{"formula": "hexagonal cadmium telluride", "xc": "PET-OMat-S (machine-learned potential)", "remark": "without LO-TO splitting", "highest zone-center phonon frequency [cm⁻¹]": 134, "measured": "CdTe (F-43m): highest zone-centre phonon = 141 cm⁻¹ (Raman scattering)"}
{"formula": "TiMo", "sg": "Cmmm, No. 65", "case": "[100], [010] shear strain component = +3.38%", "xc": "EAM (force field)", "remark": "doubtful: it relaxed to a cell whose proportions differ from the given one's by over 8%; without LO-TO splitting", "highest zone-center phonon frequency [cm⁻¹]": 294}
{"formula": "cubic double perovskite Sr₂AlSbO₆", "xc": "PBE", "remark": "without LO-TO splitting", "highest zone-center phonon frequency [cm⁻¹]": 780}
{"formula": "MgAgCd2", "sg": "Fm-3m", "xc": "PBE", "remark": "without LO-TO splitting", "highest zone-center phonon frequency [cm⁻¹]": 190}
{"formula": "BaSrHf₂O₆", "sg": "P4/mmm, No. 123", "xc": "SevenNet-0 (machine-learned potential)", "remark": "without LO-TO splitting", "highest zone-center phonon frequency [cm⁻¹]": 748}
{"formula": "cubic perovskite cesium lead fluoride", "xc": "PBE", "remark": "doubtful; without LO-TO splitting", "highest zone-center phonon frequency [cm⁻¹]": 167}
{"formula": "Sr₂ZrNbO₆", "sg": "P4/mmm, No. 123", "xc": "MACE-MPA-0 (machine-learned potential)", "remark": "without LO-TO splitting", "highest zone-center phonon frequency [cm⁻¹]": 653}
{"formula": "Au3Pb", "sg": "Pmmn", "xc": "PBEsol", "remark": "without LO-TO splitting", "highest zone-center phonon frequency [cm⁻¹]": 143}